At the G0W0 from r2SCAN level, αII-VO5P shows a quasi-particle gap from single-shot GW of 4.00 eV. At the G0W0 from r2SCAN level, In2TeO6 (P321, #150) shows a quasi-particle gap from single-shot GW of 3.70 eV. At the G0W0 from r2SCAN level, HgCd2F6 (Immm) shows a quasi-particle gap from single-shot GW of 5.18 eV. At the G0W0 from r2SCAN level, Ga3Zn2TlS8 (P-4, #81) shows a quasi-particle gap from single-shot GW of 3.04 eV. According to G0W0 from r2SCAN, OsSrO5 (P2_12_12_1, #19) has a quasi-particle gap from single-shot GW of 3.17 eV. According to G0W0 from r2SCAN, PbF4 (I4/mmm, #139) has a quasi-particle gap from single-shot GW of 4.77 eV. According to G0W0 from r2SCAN, InLuI4 (C2/m, #12) has a quasi-particle gap from single-shot GW of 2.93 eV. At the G0W0 from r2SCAN level, defect chalcopyrite Ga2HgSe4 (I-4, #82) shows a quasi-particle gap from single-shot GW of 1.98 eV. In experiments on it, the band gap is 1.8 eV (powder, 295 K, diffuse reflectance). According to G0W0 from r2SCAN, geikielite (MgTiO3) (R-3) has a quasi-particle gap from single-shot GW of 5.94 eV. In the lab, it shows a band gap of 3.7 eV (geikielite). According to G0W0 from r2SCAN, ThNI (P4/nmm, #129) has a quasi-particle gap from single-shot GW of 4.29 eV. According to G0W0 from r2SCAN, K2PtN3O6Cl3 (P2_1/m, #11) has a quasi-particle gap from single-shot GW of 5.20 eV. At the G0W0 from r2SCAN level, cristobalite-type BAsO4 (I-4) shows a quasi-particle gap from single-shot GW of 8.30 eV. At the G0W0 from r2SCAN level, Pb2Li5Cl13 (P-1, #2) shows a quasi-particle gap from single-shot GW of 3.50 eV. At the G0W0 from r2SCAN level, ilmenite-type TiZnO3 shows a quasi-particle gap from single-shot GW of 5.07 eV. As measured, it has a band gap of 3.06 eV. At the G0W0 from r2SCAN level, TiLi2TeO6 (Pnn2, #34) shows a quasi-particle gap from single-shot GW of 4.86 eV. When it is measured, the band gap is 3.67 eV. At the G0W0 from r2SCAN level, NbTl3S4 (I-43m, #217) shows a quasi-particle gap from single-shot GW of 3.49 eV. In the lab, it shows a band gap of 2.58 eV. At the G0W0 from r2SCAN level, GaInHgS4 (I-4, #82) shows a quasi-particle gap from single-shot GW of 2.67 eV. Experimentally, GaInHgS4 (hexagonal) has a band gap of 2.41 eV. At the G0W0 from r2SCAN level, ScKSeS (P3m1, #156) shows a quasi-particle gap from single-shot GW of 3.21 eV. At the G0W0 from r2SCAN level, Cd3HgLi8Cl16 (Pm, #6) shows a quasi-particle gap from single-shot GW of 4.96 eV. According to G0W0 from r2SCAN, InLiF4 (Pbcn, #60) (against: InP) has a quasi-particle gap from single-shot GW of 8.90 eV. According to G0W0 from r2SCAN, LiTlF4 (I41/a) has a quasi-particle gap from single-shot GW of 6.02 eV. According to G0W0 from r2SCAN, CsAs4O6I (P6/mmm, #191) has a quasi-particle gap from single-shot GW of 4.55 eV. At the G0W0 from r2SCAN level, MgSnI4 (P-31m) shows a quasi-particle gap from single-shot GW of 3.49 eV. According to G0W0 from r2SCAN, TcBi2YO8 (C2/m, #12) has a quasi-particle gap from single-shot GW of 3.50 eV. At the G0W0 from r2SCAN level, WO2Cl2 (Cc) shows a quasi-particle gap from single-shot GW of 4.01 eV. In experiments on it, the band gap is 2.8 eV (UV-vis diffuse reflectance). At the G0W0 from r2SCAN level, MgSeO3 (R-3, #148) shows a quasi-particle gap from single-shot GW of 7.04 eV. At the G0W0 from r2SCAN level, PdS6Cl2 (P2_1/c, #14) shows a quasi-particle gap from single-shot GW of 3.25 eV. According to G0W0 from r2SCAN, Sn2TlF5 (P2_1/m, #11) (against: Si) has a quasi-particle gap from single-shot GW of 5.26 eV.